Calculated properties

As measured, unstrained Cs2TeBr6 (Fm-3m) has an optical gap of 2.2 eV (optical). With DFT (LDA), we obtain for vacancy-ordered double perovskite Cs2TeBr6 (Fm-3m) (+1.5% uniaxial strain along [001]) a theoretical Eg of 2.07 eV.

With DFT-HSE06, we obtain for InK₂Br₄Cl (I4mm) a theoretical Eg of 3.94 eV.

With DFT-r2SCAN, we obtain for PtCu (C2) a theoretical Eg of 0.00 eV.

With HSE12s, we obtain for NiTeO (P4/nmm) a theoretical Eg of 0.00 eV.

Calculations on Cl (Pbca) (at 4 GPa) with r²SCAN-L yield a theoretical Eg of 2.19 eV.

With r²SCAN+D3(BJ), we obtain for Al₂GaAs₃ (P3m1) ((0001) in-plane biaxial strain of +1.2%) a theoretical Eg of 1.45 eV.

With GW (G0W0 from PBEsol), we obtain for HgCu₂SiSSe₃ (Cm) a theoretical Eg of 0.40 eV.

Calculations on alpha-Pd₃Nb ((001) in-plane biaxial strain of +2.4%, no out-of-plane cell relaxation) with DFT-PBEsol yield a theoretical Eg of 0.00 eV.